cubic RhAl$_{2}$ intermetallic in Fm-3m, #225, cell parameters taken from PtAl$_{2}$ / PET-OMat-S (machine-learned potential) (remark: without LO-TO splitting) / highest optical phonon frequency at Γ 270 cm⁻¹
trigonal ordered AgGa$_{0.5}$Al$_{0.5}$O$_{2}$ in P-3m1, #164 / DFT (PBE) (remark: without LO-TO splitting) / highest optical phonon frequency at Γ 696 cm⁻¹
cubic barium titanium oxide BaTiO$_{3}$ in Pm-3m, #221, cell parameters taken from SrTiO$_{3}$ / vdW-DF-cx (remark: without LO-TO splitting) / highest optical phonon frequency at Γ 523 cm⁻¹; vs experimental value: unstrained BaTiO3 (P4mm): highest zone-centre phonon 515 cm⁻¹ (single crystal, Raman)
tetragonal IrPt intermetallic in P4/mmm, #123 / DFT (PBEsol) (remark: without LO-TO splitting) / highest optical phonon frequency at Γ 194 cm⁻¹
hexagonal molybdenum nitride MoN in P6$_{3}$/mmc, #194, (0001)-plane biaxial strain: -1.6% / DFT (PBEsol) (remark: without LO-TO splitting) / highest optical phonon frequency at Γ 636 cm⁻¹
trigonal Al$_{6}$NAs$_{5}$ in P3m1, #156 / DFT-LDA (remark: without LO-TO splitting) / highest optical phonon frequency at Γ 692 cm⁻¹
K5ClBr4 in I4/mmm / SevenNet-l3i5 (machine-learned potential) (remark: without LO-TO splitting) / highest optical phonon frequency at Γ 148 cm⁻¹
hexagonal WC, shear strain of +3.6% between the [1-100] and [11-20] directions / rev-vdW-DF2 (remark: without LO-TO splitting) / highest optical phonon frequency at Γ 622 cm⁻¹
tetragonal MnNi$_{2}$ intermetallic in I4/mmm, #139 / MEAM (force field) (remark: not the ground state; without LO-TO splitting) / highest optical phonon frequency at Γ 265 cm⁻¹
trigonal Sc$_{3}$C$_{2}$I in P-3m1, #164 / SevenNet-0 (machine-learned potential) (remark: without LO-TO splitting) / highest optical phonon frequency at Γ 504 cm⁻¹
trigonal Ga$_{2}$AlNAs$_{2}$ in P3m1, #156 / DFT (PBEsol) (remark: without LO-TO splitting) / highest optical phonon frequency at Γ 549 cm⁻¹
tetragonal ZrSiN$_{2}$ in P4/mmm, #123 / MACE-MPA-0 (machine-learned potential) (remark: without LO-TO splitting) / highest optical phonon frequency at Γ 516 cm⁻¹
tetragonal ordered PbHf$_{0.5}$Zr$_{0.5}$O$_{3}$ in P4/mmm, #123 / MACE-MPA-0 (machine-learned potential) (remark: without LO-TO splitting) / highest optical phonon frequency at Γ 740 cm⁻¹
orthorhombic manganese iron nickel boride MnFe$_{2}$NiB$_{2}$ in Fmm2, #42 / PET-OMat-S (machine-learned potential) (remark: without LO-TO splitting) / highest optical phonon frequency at Γ 532 cm⁻¹
alpha-NaAlO$_{2}$, +0.5% axial strain in the [1-100] direction / DFT (PBE) (remark: without LO-TO splitting) / highest optical phonon frequency at Γ 649 cm⁻¹
trigonal InGa$_{5}$As$_{3}$P$_{3}$ in P3m1, #156 / PET-OMat-S+D3(BJ) (machine-learned potential) (remark: without LO-TO splitting) / highest optical phonon frequency at Γ 363 cm⁻¹
orthorhombic Ti$_{2}$N$_{2}$O in Cmc2$_{1}$, #36 / MACE-MPA-0 (machine-learned potential) (remark: without LO-TO splitting) / highest optical phonon frequency at Γ 743 cm⁻¹
InGa2P2Sb in P3m1 / PET-MAD-S 1.6 (machine-learned potential) (remark: without LO-TO splitting) / highest optical phonon frequency at Γ 348 cm⁻¹
tetragonal potassium cadmium antimonide KCdSb in P4/nmm, #129, under biaxial strain of +3% in the (001) plane, other dimensions fixed / DFT (PBEsol) (remark: without LO-TO splitting) / highest optical phonon frequency at Γ 136 cm⁻¹
NaCl-type LiI, under 2 GPa / DFT (PBE) (remark: without LO-TO splitting) / highest optical phonon frequency at Γ 173 cm⁻¹; vs experimental value: LiI (Fm-3m): highest zone-centre phonon 144 cm⁻¹ (film, far-infrared transmission)
B20 CoSi, -1% axial strain in the [001] direction / GFN1-xTB (tight binding) (remark: without LO-TO splitting) / highest optical phonon frequency at Γ 420 cm⁻¹; vs experimental value: unstrained CoSi (B20 cubic, P213): highest zone-centre phonon 423.4 cm⁻¹ (single crystal, 40 K, inelastic neutron scattering)
tetragonal indium gallium phosphide In$_{2}$GaP$_{3}$ in I-4m2, #119, under biaxial strain of -3% in the (001) plane, other dimensions fixed / r2SCAN meta-GGA (remark: without LO-TO splitting) / highest optical phonon frequency at Γ 376 cm⁻¹
monoclinic ordered InP$_{0.125}$As$_{0.875}$ in Pm, #6 / GFN1-xTB (tight binding) (remark: without LO-TO splitting) / highest optical phonon frequency at Γ 328 cm⁻¹
rhombohedral ordered Hg$_{0.5}$Zn$_{0.5}$Se$_{0.5}$Te$_{0.5}$ in R3m, #160, -3% axial strain in the [0001] direction / MACE-MPA-0 (machine-learned potential) (remark: without LO-TO splitting) / highest optical phonon frequency at Γ 194 cm⁻¹